Calculated properties

We ran GW (G0W0@PBE) on zinc-blende GeC (F4̄3m, no. 216) (+2% biaxial strain in the (001) plane) and found that its calculated direct band gap is 3.747 eV.
When Sb₂S₂Te (I4₁md, no. 109) is calculated with HSE06@PBE, the calculated direct band gap is 1.548 eV.
We ran GW (G0W0@PBEsol) on wurtzite BeTe (-1.5% biaxial strain in the (0001) plane) and found that its calculated direct band gap is 3.950 eV. Measurements on unstrained BeTe (zinc blende, F-43m) find a smallest direct gap of 4.1 eV (300 K, optical reflection).
When MgZn4O5 (I-4m2) (at 7.5 GPa) is calculated with SCAN, the calculated direct band gap is 1.572 eV. Experiment gives Zn0.8Mg0.2O (alloy, Fm-3m) a smallest direct gap of 4.73 eV (film, abstract says band gap).
We ran HSE06@PBE on trigonal Se and found that its calculated direct band gap is 1.083 eV. When it is measured, the smallest direct gap is 1.95 eV (at an unstated temperature).
When a sheet of GaS (on the lattice of GaSe) is calculated with DFT (PBEsol), the calculated direct band gap is 1.684 eV.
When Ge₃Zr₂TiO₉ (Amm2, no. 38) is calculated with DFT (PBEsol), the calculated direct band gap is 2.703 eV.
We ran mBJ on ordered Hf₀.₅Zr₀.₅O₂ (P2₁/c, no. 14) and found that its calculated direct band gap is 4.857 eV.
We ran DFT (PBEsol) on InCsCl₄ (P4₂/nmc, no. 137) (at 8 GPa) and found that its calculated direct band gap is 3.418 eV.
We ran GW (G0W0@PBE) on ordered Sr₀.₅Ca₀.₅F₂ (R3̄m, no. 166) (+1.5% biaxial strain in the (0001) plane) and found that its calculated direct band gap is 10.38 eV.
We ran PBE+D3(BJ) on GeSi₂N₄ (Cc, no. 9) (-1.5% biaxial strain in the (001) plane) and found that its calculated direct band gap is 3.667 eV.
We ran HSE06 hybrid DFT on TiSc₂SrO₆ (R32, no. 155) and found that its calculated direct band gap is 3.724 eV.
When PbBr₂ (P4₂/mnm, no. 136) (-1% biaxial strain in the (001) plane) is calculated with HSE06@PBE, the calculated direct band gap is 3.343 eV. As measured, unstrained PbBr2 (Pnma) has an optical gap of 3.93 eV (8 K, two-photon excitation spectroscopy).
When IrTaS₄ (Pmn2₁, no. 31) (+1.6% biaxial strain in the (001) plane, other dimensions held) is calculated with HSE06@PBE, the calculated direct band gap is 1.197 eV.
When SrNa₂GeS₄ (I4̄2m, no. 121) is calculated with rVV10, the calculated direct band gap is 2.459 eV. Experimentally, SrNa2GeS4 (R3c) has a band gap of 3.8 eV (powder, optical absorption edge).
We ran DFT (PBE) on NbLiO₂S (Cc, no. 9) (+1.5% biaxial strain in the (001) plane) and found that its calculated direct band gap is 0.870 eV.
We ran HSE06 hybrid DFT on SnSi3 (P-4m2) and found that its calculated direct band gap is 1.085 eV.
When SrBiO2I (Cmcm) (-1% uniaxial strain along [100]) is calculated with HSE06@PBE, the calculated direct band gap is 4.268 eV.
When WHfO₅ (Pmn2₁, no. 31) (-2.4% uniaxial strain along [100]) is calculated with HSE06@PBE, the calculated direct band gap is 2.645 eV.
We ran HSE06@PBE on wurtzite CdS (+1% uniaxial strain along [11-20]) and found that its calculated direct band gap is 2.103 eV. Experimentally, unstrained CdS (P63mc) has a band gap of 2.42 eV (bulk).
When ordered Zn₀.₅Mg₀.₅S₀.₅Se₀.₅ (P3m1, no. 156) (at 1.5 GPa) is calculated with DFT (PBEsol), the calculated direct band gap is 2.019 eV.
We ran HSE03 on HfSnO4 (I41/amd) and found that its calculated direct band gap is 3.925 eV.
When AlB₃N₄ (P6̄m2, no. 187) (at 2 GPa) is calculated with GW (G0W0@PBEsol), the calculated direct band gap is 4.067 eV.
When CuAu-ordered GaP₀.₅As₀.₅ (P4̄m2, no. 115) is calculated with PW91+SOC, the calculated direct band gap is 1.046 eV. When GaP0.5As0.5 (alloy, F-43m) is measured, the smallest direct gap is 2.04 eV (polycrystal, 1e+17 carriers per cm³, 300 K, electroreflectance).